formula & space group & system & method & remark & result & experimental value \\
\hline
HfRuN2 & P-6m2 & on the lattice of HfZrN2 & rVV10 & - & density of states within about 0.2 eV of the Fermi level 0.902 states/eV per atom & - \\
PdCo3 & Pm-3m & - & PET-OMat-S (machine-learned potential) & - & bulk modulus 168 GPa & - \\
cubic HfO2 & Fm-3m & - & DFT-PBEsol & - & energy of formation -3.62 eV per atom & HfO2 (phase not stated): formation enthalpy = -1145.5 kJ/mol \\
α-Ga4GeO8 & C2/m & shear strain of +6.75% between the [010] and [001] directions & DFT-PBEsol & - & mean electron mass 0.26 electron masses & - \\
high quartz (SiO2) & - & [0001] axis strained by -2.25%, remaining dimensions unchanged & PET-MAD-S 1.6 (machine-learned potential) & - & energy relative to the unstrained cell 4.168 meV/atom; uniaxial stress, positive in tension -4.393 GPa & - \\
Pt3Pd3Sb2 & I-4m2 & - & revTPSS & - & calculated band gap 0.00 eV & - \\
rhombohedral PbSrF4 & R-3m & in the BaSrF4 lattice & GW (G₀W₀@PBE) & - & calculated smallest direct gap 7.346 eV & - \\
wurtzite ZnTe & P6_3mc & - & PET-OMat-S (machine-learned potential) & without LO-TO splitting & top optical phonon 171 cm⁻¹ & ZnTe (zinc blende, F-43m): highest zone-centre phonon = 177 cm⁻¹ (single crystal, 300 K, off-resonance Raman) \\
orthorhombic Ba3ZrTi2O9 & Cmm2 & +1.6% equibiaxial strain in (100), other strain components zero & DFT-r2SCAN & - & mean electron mass 0.72 electron masses & - \\
tetragonal Li4PbSe2I2 & P4/mmm & uniaxially strained by +3.6% along [100] & HSE06@PBE & - & calculated smallest direct gap 1.324 eV & - \\
2H-SiC & - & under biaxial strain of +1.2% in the (10-10) plane & DFT-PBEsol & - & lattice constant c 5.111 Å; density 3.151 g/cm³; mean distance to the nearest neighbour 1.889 Å; shortest distance from C to its first shell of neighbours 1.889 Å; longest distance from C to its first shell of neighbours 1.917 Å; strain normal to the (10-10) plane -0.382 % & unstrained SiC (2H wurtzite, P63mc): a = 3.079, c = 5.053 Å (single crystal, X-ray diffraction), density = 3.2 g/cm³ (single crystal, X-ray density, X-ray diffraction) \\
cubic K2HgBiF6 & Fm-3m & in the Rb2HgBiF6 lattice & DFT-PBEsol & - & density of states at the Fermi level 0.325 states/eV per atom & - \\
triclinic ScAlGa6O12 & P1 & under biaxial strain of +0.75% in the (001) plane & PET-MAD-S 1.6 (machine-learned potential) & - & energy relative to the unstrained cell 1.163 meV/atom; mean in-plane stress, positive in tension 2.330 GPa & - \\
trigonal HfTi4Se10 & P-3m1 & under biaxial strain of -1.2% in the (0001) plane & optB88-vdW & - & volume 22.7 Å³ per atom & - \\
SnSi2O6 & C2 & - & GLLB-SC & - & mean electron mass 0.63 electron masses & - \\
fcc Cu & - & - & DFT-PBEsol & - & density of states at the Fermi level 0.297 states/eV per atom; mean Fermi velocity 11.00 10⁵ m/s; shear modulus (Hill average) 59.02 GPa; Young's modulus (Hill average) 158.3 GPa; elastic constant C11 206.0 GPa; elastic constant C12 145.9 GPa & shear modulus = 46 GPa (fcc), Young's modulus = 117 GPa (fcc), C11 = 168.4 GPa (fcc), C12 = 121 GPa (fcc, single crystal) \\
Cd2SeTe & P-4m2 & +3% biaxial strain in the (001) plane, other dimensions held & DFT-PBEsol & doubtful & energy relative to the unstrained cell 15.01 meV/atom & - \\
orthorhombic Ta2SiGe & Pmm2 & - & PET-OMAD-S (machine-learned potential) & - & bulk modulus 177 GPa & - \\
LiNbO3 & Amm2 & - & DFT-r2SCAN & - & calculated band gap 2.91 eV & LiNbO3 (R3c): band gap = 4.0 eV (approximate value) \\
trigonal CdHgZn2Se4 & P3m1 & ordering with P3m1 symmetry, 30% of pairs unlike & PET-OMAD-S (machine-learned potential) & - & energy of formation -0.50 eV per atom & - \\
C16 Zr2Ni & - & - & DFT-r2SCAN & - & volume 18.3 Å³ per atom & volume = 18.47 Å³/atom (diffraction) \\
orthorhombic Nb2TiVO8 & Pmmm & under biaxial strain of -1.5% in the (001) plane & DFT-PBEsol & - & density of states within about 0.4 eV of the Fermi level 0.484 states/eV per atom; spin polarisation near the Fermi level 43.08 %; largest spin moment on one atom 1.273 μB; energy relative to the unstrained cell 8.971 meV/atom; mean in-plane stress, positive in tension -8.691 GPa & - \\
Ba2ScTaO6 & P4/mmm & -2.4% biaxial strain in the (001) plane & DFT-PBE & - & volume 13.9 Å³ per atom & - \\
cubic Mo7W & Im-3m & - & DFT-PBE & - & volume 15.8 Å³ per atom & - \\